ordered Cd0.5Zn0.5Te0.25Se0.75 (C2, no. 5); DFT (r2SCAN); V/N: 27.0 Å³/atom
ludwigite-type Ni5HfO4(BO3)2; r²SCAN+U; B0: 168 GPa
YHSe (P-6m2, no. 187); DFT (r2SCAN); enthalpy of formation: -1.66 eV/atom
AgBiTe2 (R-3m); DFT (r2SCAN); V/N: 29.7 Å³/atom [measured: AgBiTe2 (P-3m1): volume 29.89 Å³/atom (diffraction)]
In2O(PO4) (P-1, no. 2); DFT (r2SCAN); B0: 98 GPa
Ag2Te2S (C2/m, no. 12), (001) facet; DFT (r2SCAN) (remark: on (001), O next to Te, H to S); adsorption energy ΔE_ads of H2O dissociated into neighboring fragments, calculated with r2SCAN: 0.75 eV
La24Al7SbO48 (Cm, no. 8); hybrid DFT (HSE06); crystallographic density Dx: 5.84 g/cm3; ΔE vs. competing phases: 36 meV/atom
Hg2SnSiP4 (I-4); DFT (r2SCAN); crystallographic density Dx: 6.00 g/cm3; ΔE vs. competing phases: 16 meV/atom; cohesion energy: 2.86 eV/atom
ordered Sb2Se2.625S0.375 (P-1, no. 2), Ni_i defect; r²SCAN+rVV10, against HSE06's band edges; donor CTL below the CB minimum: 0.75 eV; depth of the defect's deepest level from the nearer band edge: 0.73 eV
Ag4SnSe5 (P2_1/c, no. 14); r²SCAN+rVV10; crystallographic density Dx: 6.63 g/cm3; ΔE vs. competing phases: 74 meV/atom; cohesion energy: 3.11 eV/atom
MnPt4Cu3 (R-3m, no. 166); DFT (r2SCAN); B0: 207 GPa
Na3MoO4 (P2/c, no. 13); r²SCAN+U; enthalpy of formation: -1.99 eV/atom
K2P3 (Fmmm, no. 69), (111) facet; band alignment (HSE06, as a correction to r²SCAN+rVV10); CBM energy above the H⁺/H₂ level at pH 7 (HSE06): 2.39 eV; VBM offset below the O₂/H₂O redox level at pH 7 (HSE06): -2.35 eV; minimum HSE06 band-edge margin of the lowest-energy surface for straddling the water redox potentials at neutral pH: -2.35 eV
ZrPt2Cu (P4/mmm, no. 123), (111) facet; DFT (r2SCAN); work function: 4.48 eV
Ba2CaWO6 (I4/m, no. 87), (100) facet; DFT (r2SCAN); surface energy σ: 1.07 J/m2
CuHgSe2 (I-42d, no. 122); DFT (r2SCAN); crystallographic density Dx: 7.22 g/cm3; ΔE vs. competing phases: 34 meV/atom; cohesion energy: 2.55 eV/atom; total DOS at the Fermi energy: 0.69 per eV per atom
NaGe2N3 (Cmc2_1, no. 36), start: r²SCAN; G0W0 from r²SCAN; lowest direct r2SCAN+G0W0 bandgap: 4.55 eV; Eg,dir − Eg (G0W0 on r2SCAN): 0.16 eV
MoTeSe (P-3m1, no. 164); r²SCAN+rVV10; crystallographic density Dx: 7.25 g/cm3; ΔE vs. competing phases: 29 meV/atom; cohesion energy: 4.24 eV/atom
Bi3AsTe6 (R3m); hybrid DFT (HSE06) (remark: without spin-orbit coupling); computed bandgap energy: 0.48 eV
Tl3GdI6 (P2_1/c, no. 14); DFT (r2SCAN); computed bandgap energy: 2.52 eV
α-Ti, (10-13) facet; r²SCAN+rVV10; work function: 3.60 eV [measured: Ti (hcp, P63/mmc): work function 4.33 eV]
Y4GeS3 (I4/mmm); r²SCAN+rVV10; magnetic moment per atom: 0.00 μB/atom
Mg2ZnSe2S (Cmc2_1, no. 36); r²SCAN+rVV10; crystallographic density Dx: 3.56 g/cm3; ΔE vs. competing phases: 46 meV/atom; cohesion energy: 3.59 eV/atom
MgCo4P12O36 (P1); DFT (r2SCAN); elongation of the equilibrium crystal shape: 1.13; equilibrium morphology flatness: 1.67; surface area fraction of the dominant form on the equilibrium crystal shape: 34 %; mean surface energy of the equilibrium morphology: 0.727 J/m2; E_f of a 5 nm nanoparticle: -2.080 eV/atom; Wadell sphericity of the Wulff polyhedron: 0.84
Rb3BiSe3 (P2_13, no. 198); r²SCAN+rVV10; shear modulus G: 8 GPa; E-modulus: 20 GPa
K2Sb4S7 (C2/c, no. 15), (11-2) facet; r²SCAN+rVV10; surface energy σ: 0.33 J/m2
Ru2WSi (P4/mmm, no. 123), (103) facet; DFT (r2SCAN); work function: 4.91 eV
Ti6Ga2C (P4/mmm, no. 123); DFT (r2SCAN); magnetic moment per atom: 0.00 μB/atom
SrP2 (P21/c), (010) surface; the study of adsorption in HSE06+D4 (starting from r²SCAN's structures) (remark: at this coverage); adsorption energy ΔE_H calculated with HSE06+D4: 0.48 eV
Sc4C3 (I-43d); HSE06+D3; V/N: 12.7 Å³/atom
Ba4Ga3Si (Pmm2, no. 25); DFT (r2SCAN); maximum local magnetic moment: 0.10 Bohr magnetons; saturation magnetisation μ_0M_s: 0.00 T; absolute spin polarisation at the Fermi level: 0.00 %; magnetic energy difference ΔE = E_other − EFM (lowest-energy other order): -11 meV per magnetic atom
KAsO3 (P2_12_12_1, no. 19); DFT (r2SCAN); shear modulus G: 13 GPa; E-modulus: 32 GPa